compound; space group; case; experiment; functional; remark; result
(001) PtCo2Si6 surface; Immm; slab thickness = 5.7 Å; -; PBEsol; -; "mean nearest-neighbor separation 2.278 Å; geometric slab thickness excluding atomic radii 3.868 Å; minimum atomic pair distance r_min 2.242 Å"
beta-Ga2O3; C2/m; (100) surface, 11.9 Å film; -; PBE; -; ionisation energy 7.16 eV
KH; Fm-3m; (110) surface, 4.0 Å film; -; PET-OMat-S (machine-learned potential); -; surface energy γ 0.25 J m-2
lithium metaniobate; -; slab cut parallel to the (10-11) plane, t ≈ 9 Å, outermost O atoms replaced with S; -; PBE; -; ionisation energy 6.98 eV
MnFeRh2; Fm-3m; -; -; PBEsol; doubtful; "crystallographic density D_x 9.897 g cm⁻³; mean nearest-neighbor separation 2.584 Å; cell length a 5.967 Å; average distance from Fe to its 8 nearest neighbors 2.584 Å; average distance from Mn to its 8 nearest neighbors 2.584 Å"
IrPd; R-3m; -; -; PBEsol; -; volume 14.2 Å³ per atom
(11-20) Ga2AlN3 surface; P3m1; slab thickness = 6.4 Å; Ga2AlN3 (alloy, P63mc): band gap = 4.09 eV (film, photoluminescence peak); r²SCAN+rVV10; -; calculated minimum direct energy gap 2.192 eV
Sc2GaAl3N6; C2/m; -; -; PBEsol; -; bulk modulus K 234 GPa